First-principles data

| Crystal | Space group | Case | Method | Mean atomic volume [Å³ per atom] | observed |
|---|---|---|---|---|---|
| NdNi9Sn4 intermetallic | I4/mcm | - | DFT (PBE) | 15.3 | - |
| Cd2Hg2SeTe3 | Pm | - | DFT (LDA) | 32.2 | - |
| anatase TiO2 | I41/amd | - | DFT (r2SCAN) | 11.5 | volume = 12.01 Å³/atom (diffraction) |
| ordered Mg0.5Hg0.5Se | R3m | -0.8% biaxial strain in the (0001) plane | MACE-MPA-0 (machine-learned potential) | 28.8 | - |
| BaPbTi2O6 (barium lead titanium oxide) | Pm | - | DFT (PBEsol) | 12.6 | - |
| CoNiB2 | P4/mmm | - | DFT (PBE) | 7.8 | - |
| V2TaTiC4 (vanadium tantalum titanium carbide) | P2/c | - | DFT (r2SCAN) | 9.8 | - |
| BiAlSb2Te6 | R3m | +2.4% biaxial strain in the (0001) plane | optB88-vdW | 34.0 | - |
| Ru4Cu3Al3 | C2/m | +1.5% biaxial strain in the (001) plane | PET-OMAD-S (machine-learned potential) | 12.9 | - |
| AgCrZrSe4 (silver chromium zirconium selenide) | P2/m | - | SevenNet-l3i5 (machine-learned potential) | 23.8 | - |
| PdPb2 intermetallic | I4/mcm | - | DFT (PBEsol) | 22.8 | volume = 22.95 Å³/atom (diffraction) |
| rock-salt YBi | Fm-3m | - | LAK | 33.0 | - |
| PbWSe4 (lead tungsten selenide) | P2/m | - | rev-vdW-DF2 | 24.6 | - |
| Pt7NiGe4Si4 | Pm | +1.5% biaxial strain in the (001) plane | DFT (PBE) | 16.0 | - |
| PtPd2NiSi4 (platinum palladium nickel silicide) | P4mm | -3.6% biaxial strain in the (001) plane | MACE-MPA-0 (machine-learned potential) | 13.1 | - |
| ScTaSb2Cl2 | P2/m | - | r2SCAN+D3(BJ) | 24.0 | - |